DFT results

Within PBE+D3(BJ), InAl₂Sb₃ (010) (No. 44) (20.2 Å slab) is found to have an electron affinity χ of 4.03 eV.
Within PBEsol, a neutral S vacancy in a sheet of WS2 (36-atom cell) is found to have an electron affinity χ of 4.37 eV.
An ultrathin sheet of ordered SnS₁.₅Se₀.₅ (No. 8) (thickness 1 layer) was studied in HSE06@PBE (remark: doubtful), where its electron affinity χ equals 4.91 eV.
In₂GaP₃ (010) (No. 44) (18.2 Å slab) was studied in r2SCAN, where its electron affinity χ equals 3.86 eV.
Within PBEsol, the (11-20) surface of In2GaAl2P5 (R3m) (4.0 Å film) is found to have an electron affinity χ of 3.78 eV.
Within LDA, an ultrathin sheet of ordered Zn₀.₂₅Cd₀.₇₅Se (No. 121) (thickness 1 layer) is found to have an electron affinity χ of 4.22 eV.
Within PBEsol, Si₃Ge₂C₃ (110) (No. 42) (9.5 Å slab) is found to have an electron affinity χ of 4.71 eV.
Within r2SCAN, a thin (10-10)-oriented layer of ZnS (approximately 10 Å thick, with Te on the outermost S sites) is found to have an electron affinity χ of 3.23 eV.
Within r2SCAN+rVV10, an ultrathin sheet of romarchite (SnO) (thickness 1 layer) is found to have an electron affinity χ of 2.44 eV. Experiment gives SnO (P4/nmm) an electron affinity of 3.8 eV (printed film about 4 nm thick, UPS).
Within WC, GaInO₃ (11-20) (No. 161) (7.9 Å slab) is found to have an electron affinity χ of 5.48 eV.
Within PBEsol, HgCdSTe (11-20) (No. 160) (6.6 Å slab) is found to have an electron affinity χ of 4.10 eV.
ordered Ge₀.₂₅Si₀.₇₅ (001) (No. 12) (H-terminated 13.4 Å slab) was studied in HSE06@PBE, where its electron affinity χ equals 3.44 eV.
Within revPBE+D3(BJ), chalcopyrite-type ZnSnSb₂ (110) (8.9 Å slab) is found to have an electron affinity χ of 4.28 eV.
Within PBE, a thin (110)-oriented layer of InSb (approximately 9 Å thick, with P on the outermost Sb sites) is found to have an electron affinity χ of 4.41 eV.
Within HSE06@PBE, a sheet of α-GeSe (Pnma) (1 layer) is found to have an electron affinity χ of 3.17 eV. Experiment gives GeSe (Pnma) an electron affinity of 4.27 eV (ionisation energy less the band gap).
Within optB88-vdW, an ultrathin sheet of HfTiGe₂Te₈ (No. 8) (N = 2 layers) is found to have an electron affinity χ of 4.44 eV.